Crystal, Symmetry, System, experiment, Functional, Result
fluorite-type Sn2Pt, -, -, volume = 22.19 Å³/atom (diffraction), PBEsol, volume 22.3 Å³/atom
tetragonal CaMgTe2, P4/mmm, -, -, PBEsol+D3, lowest optical phonon at the zone centre (negative if imaginary) 46.05 cm⁻¹
rhombohedral Ga3BP4, R3m, at 20 GPa, -, MACE-MPA-0 (machine-learned potential), volume 15.7 Å³/atom
Si2GeSn, Fmm2, -, -, PBEsol, volume 25.2 Å³/atom